According to DFT (PBEsol), Y2GaAlN4 in I-4 has a ρ of 5.375 g/cc, an avg. NN distance r_NN of 2.011 Å, a lattice parameter a of 5.419 Å, a lattice parameter c of 6.954 Å and an Y-site bond length averaged over the 4 nearest neighbours of 2.296 Å. At the BEEF-vdW level, KAu2P2 in I4/mmm shows a D(E) averaged from about 0.2 eV below to about 0.2 eV above E_F of 0.250 states/eV per atom, an elastic stiffness coefficient c11 of 13.00 GPa, an elastic stiffness coefficient c12 of 111.3 GPa, an elastic stiffness coefficient c13 of 45.68 GPa, an elastic stiffness coefficient c33 of 96.12 GPa and an elastic stiffness coefficient c44 of 26.66 GPa. At the r2SCANh level, AgBSe2 in I-42d, #122 shows a theoretical minimum vertical band gap of 2.690 eV. At the DD-PBE0 level, InAl2N3 in P3m1, #156 (+2% uniaxial strain parallel to [0001]) shows a theoretical E_gap of 2.2 eV. As measured, Pt2Al3 (P-3m1) has a formation enthalpy of -475 kJ/mol (quoted from the de Boer and Pretorius compilations). According to rSCAN, Pt2Al3 in I4/mmm, #139 (remark: doubtful: it includes the strain energy of another functional's geometry) has a ΔH_f of -0.9 eV atom⁻¹. Experimentally, PbTiO3 (P4mm) has a highest zone-centre phonon of 626.8 cm⁻¹ (tetragonal perovskite, ceramic, 300 K, unpolarised Raman). At the r2SCAN meta-GGA level, tetragonal PbTiO3 (remark: without LO-TO splitting) shows a maximum zone-center phonon frequency (no LO-TO splitting) of 741 1/cm. According to PET-MAD-S 1.6 (machine-learned potential), Ge2SiN4 in R3m, #160 has an average lattice thermal conductivity at 300 K of 40.37 W/(m K), a κ_lat ⊥ c at 300 K of 37.58 W/(m K), a κ_L,c(300 K) of 45.94 W/(m K) and a mean κ_lat of the monoisotopic crystal at T = 300 K of 43.25 W/(m K). According to DFT-LDA, Li2TlAs in Fm-3m, #225 has a ΔH_f of -0.5 eV atom⁻¹. According to SevenNet-0 (machine-learned potential), MgY2ScAs in P4/mmm has an elastic stiffness coefficient c44 of 6.85 GPa, a Hill-averaged Poisson ratio of 0.348, a longitudinal sound velocity v_l (polycrystalline) of 4.481 km/s, a shear sound speed (polycrystalline) of 2.164 km/s and an elastic-constant Debye temperature T_D of 232.5 K. At the DFT (PBEsol) level, NiZrO3 in R-3, #148 (+1.5% (10-10) biaxial strain) (remark: without LO-TO splitting) shows a maximum zone-center phonon frequency (no LO-TO splitting) of 631 1/cm. At the PET-MAD-S 1.6 (machine-learned potential) level, CuAsS2 in Pnma, #62 shows a V/N of 20 A^3/atom. At the SevenNet-l3i5 (machine-learned potential) level, V3Ag in Cmmm shows a ΔH_f of 0.2 eV atom⁻¹. According to DFT (PBEsol), Ta4Au in I4/m, #87 (+1% (110) biaxial strain) has a minimum optical phonon frequency ω_min at the Γ point (imaginary modes negative) of 99.19 1/cm. According to vdW-DF-cx, NaGeSb in P6_3mc, #186 (+2% biaxial strain parallel to (0001), zero out-of-plane strain) has a strain energy of 5.560 meV/atom and an average in-plane stress (tensile positive) of 1.470 GPa. According to r2SCAN+rVV10, LuSi2TaO8 in I-4, #82 (at the lattice parameters of LaSi2TaO8) has a theoretical E_gap of 3.8 eV. At the DFT-LDA level, RhCuAl2 in P6_3mc, #186 shows a ΔH_f of -0.6 eV atom⁻¹.